Computed values

monoclinic AgF6MgNi (#15) | r²SCAN+U | rms displacement of Ag along the a axis at 298 K 0.085 Å | u_rms(Ag) along b at 298 K 0.093 Å | √⟨u_c²⟩ of Ag at 298 K 0.085 Å | rms displacement of Mg along the a axis at 298 K 0.088 Å | u_rms(Mg) along b at 298 K 0.089 Å | √⟨u_c²⟩ of Mg at 298 K 0.106 Å
hexagonal C40 Si2Ti | r²SCAN | volumetric expansion from zero-point vibrations relative to the static lattice 0.66 % of volume | volume V at room temperature 14.14 Å³/atom | density at room temperature 4.07 g cm⁻³ | static bulk modulus B0 150 GPa | modulus of hydrostatic compression at a temperature of 0 K 146 GPa | modulus of hydrostatic compression at a temperature of 300 K 144 GPa [experiment: Si2Ti (Fddd): volume = 14.14 Å³/atom (diffraction), bulk modulus = 148.9 GPa (single crystal, Hill average of Nakamura's measured elastic constants); Si2Ti (orthorhombic, Fddd): density = 4150 kg/m³]
2H-AgFeO2 (#194) | r²SCAN+U and HSE06 | wavenumber of the highest-lying longitudinal polar phonon 651 1/cm
tetragonal AlBaGaS4 (#125), at T = 600 K | r²SCAN+rVV10 | κ_lat (a axis) 1.4 W/(m·K) | lattice thermal conductivity along the b axis 1.4 W/(m·K) | phonon thermal conductivity parallel to c 4.0 W/(m·K)